Calculated properties

barium copper nitride (BaCuN) (space group I4/mmm, no. 139)
functional: r2SCAN+rVV10
V/N: 20.2 A^3/atom
lab value: BaCuN (C2/c): volume = 20.67 Å³/atom (diffraction)

neodymium titanium oxide (Nd$_{4}$Ti$_{3}$O$_{12}$) (space group R$\bar{3}$, no. 148)
functional: r2SCAN
bulk modulus K: 175 GPa

actinium palladium arsenide (Ac$_{2}$PdAs$_{2}$) (space group R3m, no. 160)
functional: r2SCAN
ρ: 8.49 g/cm3
formation energy with respect to competing phases: 20 meV per atom
crystal binding energy relative to isolated atoms: 4.89 eV/atom
electronic density of states at the Fermi level N(E$_{F}$): 0.11 per eV per atom

MgSb2F12 (space group R-3)
functional: r2SCAN+rVV10
computed VBM–CBM gap: 5.54 eV

AuBa$_{2}$O$_{2}$I (space group C2/m, no. 12)
functional: r2SCAN+rVV10
V/N: 29.8 A^3/atom

zirconium aluminum carbide (Zr$_{2}$AlC) (space group C2/m, no. 12)
functional: r2SCAN
net magnetic moment μ: 0.00 μB per atom

Au/Pd(100) system at a strain of −2%, a growth temperature of 370 K and a deposition flux of 0.2 monolayers/s
functional: VASP (PBE)
step-descent barrier: 0.488 eV
log₁₀(N$_{isl}$/cm⁻²): 12.30
share of the seed surface remaining bare after 1 ML of growth: 1.51 %
atoms exchanged into the seed: 0.0 %

gate stack of WC, 2.3 nm of HfO$_{2}$ and 0.5 nm of interfacial SiO$_{2}$ with 1 yttrium atom(s) incorporated in the cap plane and 2 carbon atom(s) in the oxygen plane
functional: VASP (PBE)
Vth: 0.496 V
log₁₀ of the gate dielectric leakage: -6.07 A/cm²
channel charge per unit area: 3.17 10¹²/cm²
metal gate EWF: 4.70 eV

PtAuZn$_{2}$ intermetallic (space group Cmmm, no. 65)
functional: PBE
V/N: 15.3 A^3/atom

In2O3: In2O3 with 1 Ga, 1 Sn and 1 H added, and 2 In and 1 O removed, in charge state +2, structure ae9657
functional: our DFT code (PBEsol)
energy relative to the starting structure: -0.23 eV

TiSr$_{2}$SiO$_{6}$ (space group Fm$\bar{3}$m, no. 225)
functional: r2SCAN+rVV10
net magnetic moment μ: 0.00 μB per atom

Al$_{2}$MgSe$_{2}$S$_{2}$ (space group R$\bar{3}$m, no. 166)
functional: r2SCAN
optical dielectric constant calculated with r2SCAN: 6.08

Σ11(113) boundary in Pd decorated with both B and Y
functional: our DFT code (PBE)
grain boundary energy per unit area: -0.010 J/m²
grain boundary embrittling potency: -0.072 eV per solute
excess free volume per unit boundary area: 0.829 angstrom

lanthanum aluminum silicide (LaAlSi$_{2}$) (space group P$\bar{3}$m1, no. 164)
functional: r2SCAN
formation energy: -0.56 eV/atom

SrCuSi (space group P63/mmc)
functional: r2SCAN
ρ: 4.40 g/cm3
formation energy with respect to competing phases: 22 meV per atom
crystal binding energy relative to isolated atoms: 3.84 eV/atom
electronic density of states at the Fermi level N(E$_{F}$): 0.62 per eV per atom

palladium gold titanium oxide (PdAu$_{2}$TiO$_{6}$) (space group C2/m, no. 12)
functional: HSE06
computed VBM–CBM gap: 1.40 eV